DFT results

In experiments on bulk KBr (NaCl structure, Fm-3m), the band gap is 7.5 eV (approximate value). When the NaCl-type KBr(001) surface (13.1 Å thick layer) is calculated with mTASK (remark: doubtful: the result may have an error that comes from the set-up or the analysis), the calculated band gap is 6.52 eV.
We ran SG4 on Hf replacing La (HfLa) (site 2 of 2) in monoclinic La6P5S (space group C2/m) (1-in-18 replacement) (remark: doubtful) and found that its density of states within about 0.4 eV of the Fermi level is 0.253 states/eV per atom.
When triclinic Cs2Rb2K4Pd3PtTe8 (space group P1) is calculated with hybrid DFT (HSE06), the energy of formation is -0.96 eV per atom.
We ran hybrid DFT (HSE06) on Co6BSn2 (space group Fm-3m) (remark: doubtful: the run may have ended in a false, metastable or unconverged electronic or spin state) and found that its net moment is 0.74 μB per atom.
We ran vdW-DF3-opt1 on the orthorhombic La2Cu2O5(100) surface (space group Pbam) (5.4 Å thick layer) and found that its work function is 3.91 eV.
We ran hybrid DFT (HSE06) on Se replacing Te (SeTe) (site 1 of 3) in trigonal ordered W0.75Mo0.25S1.25Te0.75 (space group P3m1) (1-in-9 replacement) (remark: doubtful: it includes the strain energy of another functional's geometry) and found that its substitution energy is -0.93 eV.
We ran r2SCAN+D3(BJ) on a nanosheet of trigonal MgMn2O8 (space group P-3m1) (1-layer slab) and found that its hole mass (harmonic mean over directions) is 2.052 m_e.
When NbVMo2 (space group Fm-3m) is calculated with DFT (r2SCAN), the energy of formation is -0.10 eV per atom.
We ran hybrid DFT (HSE06) on the (100) surface of YPtAg2 (space group I4/mmm) (4.0 Å film) and found that its calculated band gap is 0.00 eV.
In the lab, Cu2V2O7 (Fdd2) shows a = 8.392, b = 20.676, c = 6.446 Å (diffraction, on the paper's own axes) and a density of 3.969 g/cm³ (α, single crystal, measured density). When Cu2V2O7 (space group Fdd2) is calculated with hybrid DFT (HSE06) (remark: not the ground state), the lattice constant a is 8.783 Å, the lattice constant b is 20.53 Å, the lattice constant c is 6.360 Å, the density is 3.950 g/cm³, the mean distance to the nearest neighbour is 1.724 Å and the shortest distance between two atoms is 1.636 Å.
When Al replacing Ni (AlNi) (site 6 of 8) in orthorhombic MnFe3Co4Ni8 (space group Pmm2) (6.25% Al doping) is calculated with DFT-PBEsol, the lattice constant a is 3.478 Å, the lattice constant b is 3.544 Å, the lattice constant c is 13.91 Å, the mean distance from the doped site to its 12 nearest neighbours is 2.499 Å and the change in volume per atom is 0.643 %.
We ran DFT (r2SCAN) on the (110) surface of Y2PtAl (space group P4/mmm) (12.5 Å film) and found that its density of states within about 0.2 eV of the Fermi level is 0.608 states/eV per atom.
We ran DFT-PBEsol on the rhombohedral AgCuF6(11-20) surface (space group R-3) (7.9 Å thick layer) (remark: doubtful: the gap is so narrow that the bands may be crossed or inverted) and found that its calculated smallest direct gap is 0.174 eV.
We ran hybrid DFT (HSE06) on monoclinic KAlS2 (space group C2/c) and found that its volume is 27.6 Å³ per atom.
When Cl replacing O (ClO) in hexagonal LaYO3 (space group P-6m2) (1-in-18 replacement) is calculated with hybrid DFT (HSE06), the substitution energy is 3.25 eV.
When orthorhombic Pb3CdSSe3 (space group Imm2) is calculated with r2SCAN+rVV10, the lattice constant a is 4.102 Å, the lattice constant b is 8.550 Å, the lattice constant c is 12.26 Å, the density is 7.746 g/cm³, the mean distance to the nearest neighbour is 2.774 Å and the mean spacing of the layers is 6.130 Å.
We ran EAM (force field) on tetragonal Ti8CuNi2Pt (space group I4/mmm) and found that its elastic Debye temperature is 294.4 K.
We ran WC on orthorhombic NiPd3Au2Zn2 (space group Fmmm) and found that its calculated band gap is 0.00 eV.
We ran hybrid DFT (HSE06) on the hexagonal BaCu2Si(10-10) surface (space group P6_3/mmc) (3.6 Å thick layer) and found that its work function is 2.88 eV.
We ran DFT-PBEsol on hexagonal Tl3OAt (space group P6_3/mmc) and found that its volume is 28.5 Å³ per atom.
We ran DFT (LDA) on Pd replacing Rh (PdRh) (next to 2 Cu, 6 Mg and 6 Rh) in monoclinic Mg5Rh6Cu (space group C2/m) (1-in-12 replacement) and found that its density of states within about 0.4 eV of the Fermi level is 0.857 states/eV per atom.
We ran PET-OMat-S (machine-learned potential) on the tetragonal ordered CdS0.5Se0.5(110) surface (space group I4_1/amd) (3.9 Å thick layer) and found that its surface energy is 0.29 J/m².
When Sn substituting for Sb in Al4As3Sb (space group Amm2) (1 in 4) is calculated with DFT (r2SCAN), the calculated widest gap near the Fermi level is 0.549 eV and the calculated gap between filled and empty levels is 0.000 eV.
We ran HISS on monoclinic AuGaS2 (space group Cc) and found that its mean electron mass is 0.33 electron masses.
We ran BEEF-vdW on the monoclinic Ag2CuIn4(110) surface (space group C2/m) (8.1 Å thick layer) and found that its work function is 4.18 eV.
When orthorhombic NbCoAl (space group Pnma) is calculated with HSEsol, the density of states within about 0.4 eV of the Fermi level is 0.590 states/eV per atom.
We ran hybrid DFT (HSE06) on a neutral missing S atom (VS) (next to 2 Ba and 4 Sr) in orthorhombic ordered Ba0.25Sr0.75S (space group Cmmm) (48-atom host supercell) (remark: doubtful) and found that its calculated widest gap near the Fermi level is 3.033 eV and its net spin moment of the cell is 0.001 μB.
When tetragonal Zr4NbC5 (space group I4/mmm) is calculated with r2SCAN+rVV10, the energy of formation is -1.00 eV per atom.
We ran DFT-PBEsol on Zr8C5N (space group Immm) and found that its density of states within about 0.4 eV of the Fermi level is 0.373 states/eV per atom and its energy of mixing from Zr4N3 and Zr4C3 in the Cmmm structure is -11.66 meV/atom.
When the hexagonal Ti4CrAlC2(11-20) surface (space group P-6m2) (7.5 Å thick layer) is calculated with DFT (r2SCAN) (remark: doubtful), the calculated band gap is 0.00 eV.
When vanadium replacing Nb in rhombohedral HfNb2Fe9 (space group R-3m) (1-in-6 replacement) is calculated with DFT-PBEsol (remark: doubtful), the density of states within about 0.4 eV of the Fermi level is 1.222 states/eV per atom, the spin polarisation near the Fermi level is -10.48 %, the net spin moment of the cell is 28.16 μB and the largest spin moment on one atom is 1.554 μB.
When a neutral native Lu interstitial (Lu_i) in monoclinic Lu2ZnO4 (space group C2/m) (28-atom host supercell) is calculated with HISS, the calculated widest gap near the Fermi level is 1.321 eV, the calculated gap between filled and empty levels is 1.321 eV, the net spin moment of the cell is 1 μB and the largest spin moment on one atom is 0.056 μB.